Computed values

trigonal InGa₂AlP₄ [P3m1] by PET-OMat-S+D3(BJ) (machine-learned potential) -> volume 21.5 Å³ per atom
orthorhombic ZrMnP [Pnma] by PBEsol+DMFT -> largest lasting moment of a d shell in the paramagnet 1.636 μB, largest instantaneous moment of a d shell 2.438 μB
tetragonal SrMgAgSn₂ [I4̄m2], (100) face, 6.9 Å film by hybrid DFT (HSE06) (remark: doubtful: it includes the strain energy of another functional's geometry) -> surface energy 0.82 J/m²
Ruddlesden-Popper SrGd₂Al₂O₇, neutral O vacancy defect (site 2 of 3), 48-atom cell by DFT-PBEsol -> net spin moment of the cell 56 μB, largest spin moment on one atom 6.899 μB
monoclinic In₅GaPSb₅ [Cm], neutral In vacancy defect (site 5 of 5), 36-atom cell, from the pure elements by DFT-PBEsol (remark: doubtful) -> formation energy 1.86 eV
monoclinic ordered Sn₀.₄Ge₀.₆ [C2], substitutional In on the Sn site (next to 2 Ge and 2 Sn), 1 in 12 by PET-OMat-S (machine-learned potential) -> substitution energy 0.24 eV
hexagonal TaW₂MoN₄ [P6̄m2] by DFT (r2SCAN) -> density of states within about 0.4 eV of the Fermi level 0.300 states/eV per atom
tetragonal Co₅Pt₄ [I4/mmm] by MEAM (force field) -> elastic constant C44 117.7 GPa, Poisson's ratio (Hill average) 0.336, longitudinal speed of sound in a polycrystal 4.794 km/s, transverse speed of sound in a polycrystal 2.383 km/s, elastic Debye temperature 336.3 K
V12Cr2FeRu [I4/mmm] by PET-OMat-S (machine-learned potential) -> formation energy -0.13 eV per atom
InGa7TeSe7 [P1], neutral Ga vacancy (site 3 of 7), 32-atom cell by HSE06+D3(BJ) -> computed widest gap near the Fermi level 0.973 eV, computed gap between filled and empty levels 0.000 eV
D019 MoIr₃ by WC -> density of states within about 0.4 eV of the Fermi level 0.652 states/eV per atom
Hf2IrCo2, (100) film, about 10 Å thick (on the ordered crystal's own axes), with Ni for the outermost Co by HSEsol -> computed band gap 0.00 eV
Sc3GeN [P4/mbm], (100) surface, 12.2 Å film by r2SCAN-L (remark: doubtful: it includes the strain energy of another functional's geometry) -> surface energy 1.35 J/m²
NaLuSe2 [R-3m], (11-20) surface, 4.0 Å film by DFT (r2SCAN) -> ionization potential 5.85 eV
tetragonal CaCoSi [P4/nmm], (100) face, 17.4 Å film by DFT (r2SCAN) -> mean distance to the nearest neighbour 2.454 Å, distance between the film's outermost nuclei 16.11 Å, shortest distance between two atoms 2.176 Å
tetragonal Sr₂CaBN₃ [P4/mmm], (110) face, 7.8 Å film by rev-vdW-DF2 -> ionization potential 3.00 eV
rhombohedral Mg₃RhZn₈ [R3m], substitutional Sn on the Zn site (site 3 of 4), 3.12% Sn by DFT (r2SCAN) -> density of states within about 0.4 eV of the Fermi level 0.237 states/eV per atom
RuCo2Ni2Al5 [Cm] by MACE-MPA-0 (machine-learned potential) (remark: without LO-TO splitting) -> highest zone-center phonon frequency 340 cm⁻¹
orthorhombic Ir₅Rh [Amm2], (110) face, 4.6 Å film by GAM (remark: doubtful: it includes the strain energy of another functional's geometry) -> surface energy 2.68 J/m²
monoclinic Sc₂Zr₃C₄ [C2/m] by vdW-DF2 -> density of states within about 0.2 eV of the Fermi level 0.439 states/eV per atom
orthorhombic Ni₂Cu₅ [Immm] by HISS -> density of states within about 0.4 eV of the Fermi level 0.279 states/eV per atom
monoclinic CsRbSb₂S₄ [C2], neutral Rb vacancy defect, 32-atom cell by DFT (r2SCAN) -> mean outward shift of the defect site's first shell of neighbours 0.263 Å, largest shift of a host atom 0.378 Å
tetragonal VRh₆Al [P4/mmm], neutral H interstitial, 32-atom cell by r2SCAN+SOC -> density of states within about 0.4 eV of the Fermi level 0.727 states/eV per atom
FeB [Pnma] by DFT (LDA) -> density of states within about 0.4 eV of the Fermi level 0.812 states/eV per atom, spin polarisation near the Fermi level -66.55 %, largest spin moment on one atom 1.161 μB [experimental value: ordered moment = 1.1 μB (for Fe, 4 K, magnetisation)]
orthorhombic NbMo₄ [Fmmm], (010) face, 4.5 Å film by N12 (remark: doubtful: it includes the strain energy of another functional's geometry) -> surface energy 2.83 J/m²
monoclinic InSb₂Te₄ [C2/m] by rev-vdW-DF2 -> volume 31.8 Å³ per atom
monoclinic Rb₂IrO₂F₄ [C2/m] by DFT-PBEsol -> net magnetic moment 0.11 μB per atom
hexagonal FeCo₆P₄ [P6̄m2], neutral P vacancy defect (9-fold site), 33-atom cell, from the pure elements by DFT-PBEsol (remark: not the ground state) -> formation energy 4.15 eV
tetragonal YCu₂Sb₂S₂O₄ [I4/mmm], substitutional P on the S site, 1 in 8 by r2SCAN+D3(BJ) -> lattice constant a 3.734 Å, lattice constant c 23.40 Å, mean distance from the doped site to its 4 nearest neighbours 2.296 Å, change in volume per atom -0.304 %
monoclinic Y₃Sc₃In₂N₈ [P2/m], substitutional S on the N site (next to 1 In, 2 Sc and 3 Y), 1 in 16 by hybrid DFT (HSE06) -> substitution energy 0.90 eV
Cd2SnGeP4 [I-4], (100) surface, 8.7 Å film by DFT (r2SCAN) -> ionization potential 5.13 eV
AgH3NBr [P21/m], Hg substituting for Ag, 1 in 8 by optB88-vdW (remark: doubtful: it includes the strain energy of another functional's geometry) -> substitution energy 0.89 eV